DFT results

formula; symmetry; case; functional; remark; result; lab value
VMoC2; Pmma; (010) in-plane biaxial strain of +0.5%; PET-MAD-S 1.6 (machine-learned potential); -; atomic volume 10.0 A^3/atom; -
sodium lanthanum titanate; P4/mmm; -; DFT (PBE); -; atomic volume 11.9 A^3/atom; -
SnHfO3; R-3; -3% biaxial strain in the (0001) plane; rev-vdW-DF2; -; "harmonic mean of the directional hole effective masses 0.522 m0; energy difference ΔE with respect to the unstrained lattice 20.64 meV per atom; average in-plane stress (σxx + σyy)/2 (tensile > 0) -6.381 GPa"; -
CoFe7; Cmmm; -; MEAM (force field); -; bulk modulus 181 GPa; -
strontium magnesium fluoride; Cmc21; (001) in-plane biaxial strain of +1%; DFT (PBE); -; electron band mass 0.54 m0; -
CuGeSeTe; P4/mmm; -; DFT (PBEsol); -; frequency of the lowest Γ-point optical mode (negative values denote imaginary frequencies) -149.1 cm^-1; -
zinc-blende boron phosphide; F-43m; (001) in-plane biaxial strain of +3%; SCAN; -; "energy difference ΔE with respect to the unstrained lattice 25.20 meV per atom; average in-plane stress (σxx + σyy)/2 (tensile > 0) 11.16 GPa"; -
PdCoFe; P3m1; -; DFT (PBEsol); -; magnetization M 1.56 μ_B/atom; -
Sn2GeSi5; P3m1; -; PET-OMat-S (machine-learned potential); -; atomic volume 24.4 A^3/atom; -
β-Si3N4; P63/m; -; AM05; -; total energy with respect to the Fd-3m structure -74.45 meV per atom; -
Sn2GeGa; Cm; on the lattice of Sn2GeSi; PBE+D3; -; calculated band gap Eg 0.00 eV; -
BiSbSeTe2; -; sheet; DFT (PBE); -; "lattice parameter a 4.286 angstrom; average nearest-neighbor distance ⟨dNN⟩ 3.003 angstrom; z_max − z_min of the atomic positions 7.371 angstrom"; -
AlGaIn2O4; P-3m1; -; DFT (PBE); -; atomic volume 12.7 A^3/atom; -
Pt4GeSi3; R3m; -; PET-OMat-S (machine-learned potential); without LO-TO splitting; top zone-centre optical mode 307 cm^-1; -
HfSi; Cmmm; on the lattice of TiSi; r2SCAN meta-GGA; -; mean carrier speed at the Fermi energy 7.290 10⁵ m/s; -
CuAu-ordered Ga2PAs; -; (001) in-plane biaxial strain of -3%, no out-of-plane cell relaxation; GW (G0W0 from LDA); -; calculated band gap Eg 1.49 eV; unstrained Ga2PAs (alloy, F-43m): band gap 2.0 eV (300 K)
SiO2; P6222; at 10 GPa; GW (G0W0 from PBE); -; calculated band gap Eg 8.64 eV; SiO2 (hexagonal, P3121) at ambient pressure: band gap 8.9 eV (direct)
Cd3Ni3Se4; Pm; -; PET-OMat-S (machine-learned potential); -; frequency of the lowest Γ-point optical mode (negative values denote imaginary frequencies) 20.81 cm^-1; -
Sn2VS5Se; P3m1; uniaxial strain ε = -0.8% along [1-100]; DFT-LDA; -; magnetization M 0.11 μ_B/atom; -
cristobalite-type boron arsenate; I-4; (110) in-plane biaxial strain of +1%; PET-MAD-S 1.6+D3(BJ) (machine-learned potential); -; "energy difference ΔE with respect to the unstrained lattice 0.968 meV per atom; average in-plane stress (σxx + σyy)/2 (tensile > 0) 1.359 GPa"; -
AlTh; Cmcm; uniaxial strain ε = +1.2% along [100]; DFT (PBEsol); -; "average DOS within approximately ±0.2 eV of the Fermi level 0.994 states/eV per atom; mean carrier speed at the Fermi energy 3.546 10⁵ m/s; energy difference ΔE with respect to the unstrained lattice 0.553 meV per atom; tension-positive uniaxial stress 0.663 GPa"; -
GeSi2O6; C2; (001) in-plane biaxial strain of -2.4%; HSE06@PBE; -; calculated direct band gap 6.905 eV; -
PbSi5C6; P3m1; -; PET-MAD-S 1.6 (machine-learned potential); without LO-TO splitting; top zone-centre optical mode 900 cm^-1; -
α-cesium chloride; Pm-3m; (001) in-plane biaxial strain of -0.75%; DFT (PBEsol); -; "crystallographic density Dx 4.190 g/cc; average nearest-neighbor distance ⟨dNN⟩ 3.513 angstrom; shortest Cl–X distance (X in the first shell) 3.513 angstrom; longest center-to-vertex distance in the Cl coordination polyhedron 3.513 angstrom; strain perpendicular to the (001) plane 0.379 %"; unstrained CsCl (cubic, Pm-3m): density 3.99 g/cm³